At the GLLB-SC level, 2H-tin(IV) sulfide in P-3m1 (-1% uniaxial strain along [11-20]) shows a theoretical band gap of 2.30 eV. Experiment gives unstrained SnS2 (P-3m1) a band gap of 2.28 eV (single crystal, XPS and inverse photoemission).
According to PBE+D3(BJ), CdI2-type magnesium iodide in P-3m1 (+2.25% shear strain between [1-100] and [11-20]) has a theoretical band gap of 3.40 eV.